Calculated properties

With RPBE, we obtain for YAB (YAl3(BO3)4) (space group R32) a volume of 9.5 A^3/atom. When YAl3(BO3)4 (R32) is measured, the volume is 9.02 Å³/atom (diffraction).

Calculations on γ-Ni$_{31}$Si$_{12}$ with optB86b-vdW yield a volume of 10.8 A^3/atom. In experiments on it, the volume is 11.01 Å³/atom (diffraction).

With rVV10, we obtain for Li$_2$SO$_4$·H$_2$O (space group P2$_1$, No. 4) a volume of 10.2 A^3/atom. Experimentally, it has a volume of 10.33 Å³/atom (diffraction).

With HSEsol, we obtain for pyrite-type MnTe$_2$ a volume of 27.3 A^3/atom. In the lab, it shows a volume of 27.89 Å³/atom (diffraction).

With PET-OMATPES (a learned potential that was trained on r2SCAN), at its own relaxed structure and not DFT's, we obtain for cadmium antimonide (CdSb) (space group Pbca, No. 61) a volume of 29.4 A^3/atom. As measured, it has a volume of 28.46 Å³/atom (diffraction).

With vdW-DF-cx, we obtain for Na$_2$OSb$_2$Ti$_2$ (space group I4/mmm, No. 139) a volume of 20.1 A^3/atom. Experimentally, it has a volume of 20.40 Å³/atom (diffraction).

With LAK, we obtain for CeN (space group Fm-3m) a volume of 17.4 A^3/atom. In experiments on CeN (Fm-3m), the volume is 15.73 Å³/atom (diffraction).

With r2SCAN+D3, we obtain for seligmannite AsCuPbS$_3$ a volume of 22.3 A^3/atom. As measured, AsCuPbS3 (Pmn21) has a volume of 22.44 Å³/atom (diffraction).

Calculations on LaB6 (space group Pm-3m) with optB86b-vdW yield a volume of 10.2 A^3/atom. As measured, it has a volume of 10.26 Å³/atom (diffraction).

With optB88-vdW, we obtain for thorium silicide (ThSi) (space group Pnma, No. 62) a volume of 24.5 A^3/atom. When it is measured, the volume is 24.08 Å³/atom (diffraction).

With vdW-DF3-opt2, we obtain for GeNa$_2$S$_4$Sr (space group R3c, No. 161) a volume of 22.9 A^3/atom. When it is measured, the volume is 23.15 Å³/atom (296 K, diffraction).

Calculations on Cr2GeC MAX phase (space group P63/mmc) with r2SCAN+D4 yield a volume of 11.6 A^3/atom.

With AM05, we obtain for InTe (space group Fm-3m) a volume of 29.4 A^3/atom. When InTe (Fm-3m) is measured, the volume is 29.22 Å³/atom (diffraction).

With DFT (PBEsol), we obtain for gallium tin sulfide (Ga$_4$SnS$_7$) (space group Pc, No. 7) a volume of 22.8 A^3/atom. In experiments on Ga4SnS7 (Pc), the volume is 22.91 Å³/atom (293 K, diffraction).

With SCAN, we obtain for B2 RuSc (space group Pm$\bar{3}$m, No. 221) a volume of 16.2 A^3/atom. As measured, it has a volume of 16.43 Å³/atom (diffraction).

With PET-OMat (a learned potential that was trained on PBE), at its own relaxed structure and not DFT's, we obtain for molybdenum sulfide (Mo$_2$S$_3$) (space group P2$_1$/m, No. 11) a volume of 16.7 A^3/atom. When it is measured, the volume is 16.48 Å³/atom (diffraction).

Calculations on lanthanum silicide (La$_3$Si$_2$) (space group P4/mbm, No. 127) with r2SCANh yield a volume of 28.4 A^3/atom.

Calculations on B2 ScCu (space group Pm-3m) with DFT (PBE) yield a volume of 17.3 A^3/atom. In experiments on ScCu (Pm-3m), the volume is 17.26 Å³/atom (diffraction).

Calculations on L12 AlNi$_3$ with RPBE yield a volume of 11.7 A^3/atom.

With PBE0, we obtain for YRh2 (space group Fd-3m) a volume of 17.4 A^3/atom. Experimentally, it has a volume of 17.56 Å³/atom (diffraction).

With HSE06+D3, we obtain for GdIr2 (space group Fd-3m) a volume of 17.2 A^3/atom. Experiment gives GdIr2 (Fd-3m) a volume of 17.93 Å³/atom (diffraction).

With PBE0, we obtain for alpha-GeSe (space group Pnma, No. 62) a volume of 24.2 A^3/atom. Experimentally, GeSe (Pnma) has a volume of 22.91 Å³/atom (diffraction).

With HSEsol, we obtain for CsCl-type AuTm (space group Pm$\bar{3}$m, No. 221) a volume of 21.4 A^3/atom. Measurements on it find a volume of 21.73 Å³/atom (diffraction).

With optB88-vdW, we obtain for In$_2$O$_{16}$Rb$_2$Te$_6$ (space group P$\bar{1}$, No. 2) a volume of 17.5 A^3/atom. Experiment gives it a volume of 17.27 Å³/atom (298 K, diffraction).